DFT results

With r2SCAN meta-GGA, we obtain for Hg₂Tl₇ in P3̄m1 a plasma energy ħω_p of 5.61 eV, an rms band velocity at the Fermi level of 9.35 ×10⁵ m/s, a ρ0λ product of 15.4 ×10⁻¹⁶ Ω m², a smallest intraband plasma frequency of 5.48 eV, a largest principal plasma frequency of 5.67 eV and a ρ0λ along the best axis of 15.1 ×10⁻¹⁶ Ω m².
Calculations on Zr₃In in I4/mmm with r2SCAN meta-GGA yield an average volume of zirconium atoms by Bader partitioning of 20.6 Å³ and an average volume of indium atoms by Bader partitioning of 28.5 Å³.
With r2SCAN+U, we obtain for MnTi(BO3)2 in R-3 a largest sphere-integrated spin magnetic moment of 4.31 μ_B.
Calculations on La₅As₄Br in I4/m with r2SCAN+rVV10 yield a cell volume per atom of 29.2 Å^3/atom.
With r2SCAN meta-GGA, we obtain for Ca₃Ni₂Zn₄ in C2/m a bulk modulus of 52 GPa.
Calculations on La₂MgPd₄Si₃ in P4̄m2 with r2SCAN meta-GGA yield an absorption cross section per unit volume of a small sphere in water from 400 to 700 nm of 25 μm²/μm³ and an absorption cross section per unit volume of a small sphere in water from 700 to 1350 nm of 7.5 μm²/μm³.
With HSE06 hybrid DFT, we obtain for Hf₁₅SiO₃₂ in P1 a calculated bandgap of 5.80 eV.
With r2SCAN+rVV10, we obtain for KTl₂InBr₄ in P2/m a cell volume per atom of 35.5 Å^3/atom.
With GW (G₀W₀@r2SCAN), we obtain for Na₂PbP₂O₇ in P1̄ a calculated minimum direct band gap of 7.02 eV, a quasiparticle weight at the valence band maximum of 0.81, a quasiparticle weight at the conduction band minimum of 0.85, a calculated band gap with SOC of 6.70 eV and a calculated direct gap Eg,dir with spin-orbit coupling included of 6.70 eV.
With r2SCAN meta-GGA, we obtain for Ca₃Pd₄In₄ in Immm an energy width ΔE of the hyperbolic window of 0.00 eV and an average interband ε₂ between 800 and 2500 nm of 38.
With r2SCAN meta-GGA, we obtain for Ag₃RhF₆ in Fmmm a number of electrons in occupied 4d states per Ag atom of 9.9, a DOS-weighted average of E − E_VBM over occupied Ag 4d states of -2.01 eV, a number of electrons in occupied 4d states per Rh atom of 7.1, a DOS-weighted average of E − E_VBM over occupied Rh 4d states of -1.98 eV, a number of electrons in occupied 2p states per F atom of 5.6 and a DOS-weighted average of E − E_VBM over occupied F 2p states of -4.88 eV.
Calculations on BeInF₅ in C2/c with r2SCAN meta-GGA yield a hull distance of 12 meV per atom, a cohesive energy of 4.60 eV per atom and a volumetric mass density of 3.85 g/cm3.
Calculations on CH₃Cl₃Te in P2₁/c with r2SCAN+rVV10 yield a hull distance of 8 meV per atom, a cohesive energy of 3.14 eV per atom, a volumetric mass density of 2.81 g/cm3 and a SOC-corrected formation energy of -0.486 eV per atom.
With r2SCAN meta-GGA, we obtain for Ni5InGa2 in I4/mmm a minimum nickel–gallium bond distance d_min of 2.42 Å, a minimum nickel–indium bond distance d_min of 2.63 Å and a shortest Ni–Ni distance of 2.63 Å.
Calculations on MgZnSeS in R3m with r2SCAN meta-GGA yield a shear elastic modulus of 24.1 GPa, an elastic modulus of 64.0 GPa, a Poisson's ratio ν of 0.33, a volumetric mass density of 3.66 g/cm3, a bulk modulus under hydrostatic loading of 61.8 GPa and a universal elastic anisotropy (AU) of 1.1.
Calculations on Y₆CuSb₂ in P6̄2m with r2SCAN+rVV10 yield a shear elastic modulus of 37.4 GPa, an elastic modulus of 93.9 GPa, a Poisson's ratio ν of 0.26, a volumetric mass density of 5.71 g/cm3, a bulk modulus under hydrostatic loading of 63.8 GPa and a universal elastic anisotropy (AU) of 0.34.
Calculations on ZrTaNi₆ in P6̄m2 with r2SCAN meta-GGA yield a ΔEf of -0.38 eV per atom.
Calculations on Sc₄PdIn₃ in P4/mmm with r2SCAN meta-GGA yield a Sc 3d contribution to N(EF) in states per eV per Sc atom of 0.89, a Pd 4d contribution to N(EF) in states per eV per Pd atom of 0.19, an In 5s contribution to N(EF) in states per eV per In atom of 0.021 and an In 5p contribution to N(EF) in states per eV per In atom of 0.25.
With r2SCAN+rVV10, we obtain for C₂H₄N₁₂ in P2₁/c a cell volume per atom of 10.4 Å^3/atom. In experiments on C2H4N12 (P21/c), the volume is 10.91 Å³/atom (153 K, diffraction).
With r2SCAN meta-GGA, we obtain for Pd₂RhSb in P4/mmm a cell volume per atom of 15.8 Å^3/atom.
Calculations on TaMo₆ in R3̄ with r2SCAN meta-GGA yield an ε2 at 3 eV excluding the intraband (Drude) term of 23 and an ε2 at 5 eV excluding the intraband (Drude) term of 19.
Calculations on SrBSe3 in P21/c with r2SCAN+rVV10 yield an electron DOS mass mde of 1.5 m0, a CB effective density of states at 300 K of 4.4e+19 cm⁻³, an energy separation to the next conduction band of 0.00 eV, a hole mass of 1.7 m0, a hole DOS effective mass of 3.4 m0 and an effective density of states for holes at T = 300 K of 1.5e+20 cm⁻³.
With HSE06 hybrid DFT, we obtain for K2PdAs2 in Cmcm a calculated minimum direct band gap of 1.59 eV and a calculated band gap with SOC of 1.53 eV.
Calculations on Fe₄RhPd₄ in I4/mmm with r2SCAN meta-GGA yield a plasma energy ħω_p of 5.54 eV, an rms band velocity at the Fermi level of 5.97 ×10⁵ m/s, a ρ0λ product of 12.8 ×10⁻¹⁶ Ω m², a smallest intraband plasma frequency of 5.28 eV, a largest principal plasma frequency of 5.67 eV and a ρ0λ along the best axis of 12.6 ×10⁻¹⁶ Ω m².
With r2SCAN+U, we obtain for BaV(PO₄)₂ in P1̄ a ΔEf of -2.80 eV per atom.
Calculations on La₂Mg₄NiIr in Amm2 with r2SCAN meta-GGA yield an elastic tensor component C11 of 80.5 GPa, an elastic tensor component C12 of 57.7 GPa, an elastic tensor component C13 of 31.9 GPa, an elastic tensor component C22 of 80.5 GPa, an elastic tensor component C23 of 50.9 GPa and an elastic tensor component C33 of 92.7 GPa.
Calculations on CeRh₃B₂ in P6/mmm with r2SCAN meta-GGA yield a Ce 5d contribution to N(EF) in states per eV per Ce atom of 0.29, a Ce 4f contribution to N(EF) in states per eV per Ce atom of 0.59, a Rh 4d contribution to N(EF) in states per eV per Rh atom of 0.46 and a B 2p contribution to N(EF) in states per eV per B atom of 0.25.
Calculations on NiAs-type iron mononitride in P6₃/mmc with r2SCAN meta-GGA yield a shear elastic modulus of 109 GPa, an elastic modulus of 227 GPa, a Poisson's ratio ν of 0.05, a volumetric mass density of 6.69 g/cm3, a bulk modulus under hydrostatic loading of 80.7 GPa and a universal elastic anisotropy (AU) of 1.4. Experiment gives it a bulk modulus of 198 GPa (synchrotron powder XRD in a diamond anvil cell).
Calculations on LaAlF₆ in Fm3̄m with r2SCAN meta-GGA yield a principal EFG component Vzz at the La site of 0.00 ×10²¹ V/m², a principal EFG component Vzz at the Al site of 0.00 ×10²¹ V/m², a principal EFG component Vzz at the F site of 7.52 ×10²¹ V/m² and a (Vxx − Vyy)/Vzz at the F site of 0.00.
With r2SCAN meta-GGA, we obtain for Ba2Al3Si2 in C2/m a cell volume per atom of 26.7 Å^3/atom.
With r2SCAN+rVV10, we obtain for C₆H₆CoNO₃P in P1̄ a ⟨q_Bader⟩(N) of -1.35 e, a ⟨q_Bader⟩(H) of 0.09 e, a ⟨q_Bader⟩(Co) of 1.37 e, a ⟨q_Bader⟩(C) of 0.06 e, a ⟨q_Bader⟩(P) of 3.66 e and a ⟨q_Bader⟩(O) of -1.51 e.
Calculations on C₁₂H₂₀F₂GeN₂O₂ in C2/c with r2SCAN+rVV10 yield a number of electrons in occupied 4p states per Ge atom of 1.1, a DOS-weighted average of E − E_VBM over occupied Ge 4p states of -3.92 eV, a number of electrons in occupied 2p states per C atom of 2.9, a DOS-weighted average of E − E_VBM over occupied C 2p states of -4.43 eV, a number of electrons in occupied 2p states per O atom of 4.7 and a DOS-weighted average of E − E_VBM over occupied O 2p states of -3.04 eV.